DFT (PBEsol) run on trigonal HgPb5S3Te3 (P3m1, No. 156) finished: E_f = -0.2 eV per atom
PET-OMAD-S (machine-learned potential) run on rhombohedral ordered Ge0.1Si0.9 (R3m, No. 160) finished: E_f = 0.0 eV per atom
PET-OMat-S (machine-learned potential) run on orthorhombic ordered W0.75Mo0.25Si2 (Immm, No. 71) finished: E_f = -0.4 eV per atom
WC run on SiO2 (P6222) finished: E_f = -2.8 eV per atom [measured: SiO2 (phase not stated): formation enthalpy -908.3 kJ/mol (298 K)]
PET-OMAD-S (machine-learned potential) run on tetragonal AlGa2NAs2 (I-4m2, No. 119) finished: E_f = -0.2 eV per atom
PET-OMAD-S (machine-learned potential) run on trigonal NbSiC2 (P3m1, No. 156) finished: E_f = 0.1 eV per atom
DFT (PBEsol) run on tetragonal HfAl2SrO6 (P4/mmm, No. 123) finished: E_f = -3.0 eV per atom
DFT (PBE) run on Mg3HgO4 (Cm) (remark: doubtful: it includes the strain energy of another functional's geometry) finished: E_f = -2.0 eV per atom
DFT (PBE) run on monoclinic PbSi2N4 (P21/m, No. 11) (remark: doubtful: it includes the strain energy of another functional's geometry) finished: E_f = -0.2 eV per atom
DFT-LDA run on tetragonal Sn2AuCu2Pd (I4mm, No. 107) finished: E_f = -0.2 eV per atom
MACE-MPA-0 (machine-learned potential) run on cubic TaKO3 (Pm-3m, No. 221), relaxed from R3c finished: E_f = -2.8 eV per atom [measured: formation enthalpy -1408 kJ/mol (perovskite, powder, calorimetry)]
vdW-DF-cx run on InGaBi2 (R-3m) finished: E_f = 0.1 eV per atom
DFT (PBE) run on rhombohedral ordered InGa0.5Al0.5S3 (R3, No. 146) (remark: doubtful: it includes the strain energy of another functional's geometry) finished: E_f = -0.7 eV per atom
DFT-LDA run on Mg2PbAsBr3 (P4/mmm) finished: E_f = -1.0 eV per atom
PBEsol+D3(BJ) run on Al3NP2 (P3m1) finished: E_f = -0.6 eV per atom
WC run on monoclinic ordered Ge0.5Si0.5O2 (P21, No. 4) (remark: doubtful: it includes the strain energy of another functional's geometry) finished: E_f = -2.2 eV per atom
DFT (PBE) run on rhombohedral MoTiN2 (R-3m, No. 166) finished: E_f = -0.9 eV per atom
BLYP run on orthorhombic VRuO4 (Cmmm, No. 65) finished: E_f = -1.8 eV per atom
DFT-LDA run on BaFe2Se3 (Cmcm) finished: E_f = -0.9 eV per atom
PBE+U run on orthorhombic VRbO2F2 (Pnma, No. 62) finished: E_f = -2.7 eV per atom
PET-OMAD-S (machine-learned potential) run on hexagonal AuY2P3 (P-6m2, No. 187) finished: E_f = -0.8 eV per atom
DFT (PBEsol) run on tetragonal Al2InLuAs4 (P4/mmm, No. 123) finished: E_f = -0.4 eV per atom
DFT (PBEsol) run on rhombohedral GaAuO2 (R-3m, No. 166) finished: E_f = -1.2 eV per atom
DFT (PBEsol) run on trigonal AlWZrC (P3m1, No. 156), P3m1 ordering, 33% unlike pairs finished: E_f = -0.4 eV per atom